DFT results

SnSe2, sheet, +6% biaxial strain in its plane by optB88-vdW (remark: without LO-TO splitting) => ω_max(Γ) 222 cm⁻¹
1T-titanium diselenide (No. 164), (0001) in-plane biaxial strain of -1.6% by PBE+D3(BJ) (remark: without LO-TO splitting) => ω_max(Γ) 322 cm⁻¹
nickel(II) telluride (No. 194), lattice fixed to that of CrTe by GGA-PBEsol (remark: without LO-TO splitting) => ω_max(Γ) 103 cm⁻¹
InGaS3 (No. 12) by SevenNet-l3i5 (machine-learned potential) (remark: without LO-TO splitting) => ω_max(Γ) 351 cm⁻¹
chromium niobate (No. 65) by GGA-PBE (remark: without LO-TO splitting) => ω_max(Γ) 702 cm⁻¹
Si3Sn (No. 115) by MACE-MPA-0 (machine-learned potential) (remark: without LO-TO splitting) => ω_max(Γ) 397 cm⁻¹
aluminum antimonide (No. 59), +1.6% (100) biaxial strain, out-of-plane dimension fixed by SevenNet-0 (machine-learned potential) (remark: doubtful; without LO-TO splitting) => ω_max(Γ) 111 cm⁻¹; vs observed: unstrained AlSb (F-43m): highest zone-centre phonon 319 cm⁻¹ (infrared reststrahlen reflectivity)
CsLiTa2O6 (No. 225) by MACE-MPA-0 (machine-learned potential) (remark: without LO-TO splitting) => ω_max(Γ) 838 cm⁻¹
Ta4CN2 (No. 139) by PET-MAD-S 1.6 (machine-learned potential) (remark: without LO-TO splitting) => ω_max(Γ) 594 cm⁻¹
cubic boron nitride, pressure: 4.5 GPa by GGA-PBEsol (remark: without LO-TO splitting) => ω_max(Γ) 1062 cm⁻¹; vs observed: BN (zinc blende (cubic), F-43m) at ambient pressure: highest zone-centre phonon 1056 cm⁻¹ (Raman scattering)
NbWAl10 (No. 149) by MACE-MPA-0 (machine-learned potential) (remark: without LO-TO splitting) => ω_max(Γ) 346 cm⁻¹
Li2ClF (No. 123), uniaxial strain ε = +3% along [100] by PBE+D3(BJ) (remark: doubtful; without LO-TO splitting) => ω_max(Γ) 543 cm⁻¹
FeOCl-type zirconium nitride iodide by PBE+D3(BJ) (remark: without LO-TO splitting) => ω_max(Γ) 628 cm⁻¹
niccolite (nickel arsenide), pressure: 5 GPa by PET-OMat-S (machine-learned potential) (remark: without LO-TO splitting) => ω_max(Γ) 295 cm⁻¹
beta-molybdenum disilicide by GGA-PBE (remark: without LO-TO splitting) => ω_max(Γ) 406 cm⁻¹; vs observed: MoSi2 (I4/mmm): highest zone-centre phonon 440 cm⁻¹ (Raman scattering)
gamma-indium monoselenide by DFT-LDA (remark: without LO-TO splitting) => ω_max(Γ) 227 cm⁻¹; vs observed: highest zone-centre phonon 227 cm⁻¹ (gamma (layered), Raman)